Calculations on WO$_2$ (space group P3$_2$21, #154) (at 9 GPa) with DFT-PBE yield an atomic volume of 11.5 Å^3/atom. As measured, WO2 (P21/c) at ambient pressure has a volume of 11.09 Å³/atom (diffraction).